CdI2 (P-3m1): theory against experiment

Density. Calculations give 4.8 g/cm³ with DFT (PBE). Experiment gives 5.67 g/cm³ (α (C6)) and 5.679 g/cm³ (CdI2 type, X-ray density).

Band gap. Calculations give 2.43 eV with DFT (PBE). Measurements give 3.48 eV (an indirect gap, at 77 K, by optical absorption, on a single crystal).

Cohesive energy. Calculations give 1.72 eV/atom with DFT (PBE). In the lab it is 126 kcal/mol, or 1.821 eV per atom (CdI2 type).

Formation energy. Calculations give -0.593 eV/atom with DFT (PBE). Experiment gives -203 kJ/mol, or -0.701 eV/atom (formation enthalpy, CdI2 type).